First-principles data

GGA-PBEsol predicts that a (11-20)-oriented surface of rhombohedral PtAuIn<sub>4</sub> (R-3m) (film 4.6 angstroms in thickness) has a work function φ of 4.17 eV.
LDA predicts that the (11-20) surface of CoNi (P-6m2) (8.6 Å film) has a net magnetization of 1.19 Bohr magnetons per atom.
GGA-PBEsol gives bismuth replacing silicon (site 2 of 4) in monoclinic TiTaSi<sub>4</sub> (P2<sub>1</sub>/m) (6.25% Bi substitution) a density of states within about 0.4 eV of the Fermi energy of 0.461 states/eV per atom.
GGA-PBEsol predicts that a neutral O interstitial in TaNbMoP3 (P3m1) (under +1% of biaxial strain in the (0001) plane, 24-atom cell) has a maximum host-atom displacement Δr<sub>max</sub> of 0.656 angstrom.
LDA gives a (010)-oriented surface of monoclinic InGaSb<sub>2</sub> (Cm) (film 5.7 angstroms in thickness) (remark: doubtful: it includes the strain energy of another functional's geometry) a surface formation energy of 0.39 J/m^2.
GGA-PBEsol gives a (11-20)-oriented surface of rhombohedral Ga<sub>5</sub>PAs<sub>4</sub> (R3m) (film 4.0 angstroms in thickness) an average nearest-neighbor distance of 2.369 angstrom, a distance between the top and bottom atomic planes of the slab of 2.561 angstrom and a minimum distance between any two atoms of 2.288 angstrom.
GGA-PBE gives a (11-20)-oriented surface of trigonal ScGaN<sub>2</sub> (P3m1) (film 6.8 angstroms in thickness) an ionization potential (IP) of 4.43 eV.
r²SCAN gives a (110)-oriented surface of AlSb (film 10.9 angstroms in thickness) a surface formation energy of 0.66 J/m^2.
PBE+D3(BJ) predicts that a sheet of WMo2S6 (Cm) (2 layers) (remark: doubtful) has an ionization potential (IP) of 5.41 eV.
PET-OMAD-S (machine-learned potential) predicts that monoclinic SnSi<sub>5</sub>C<sub>6</sub> (Cm) has a Debye temperature (elastic) of 870.9 K.
GGA-PBE gives CuAl2-type Ta2Ni (I4/mcm) a mean atomic volume of 15.7 Å^3/atom. Experimentally, it has a volume of 15.55 Å³/atom (diffraction).
PBEsol+D3(BJ) gives the neutral bismuth vacancy in a sheet of Bi<sub>2</sub>Se<sub>3</sub> (35-atom host supercell) (remark: doubtful: the moment doesn't fit the electron count, so bands are partly filled on this k-mesh) a total spin moment per cell of 1.701 Bohr magnetons and a maximum site-projected spin moment of 0.116 Bohr magnetons.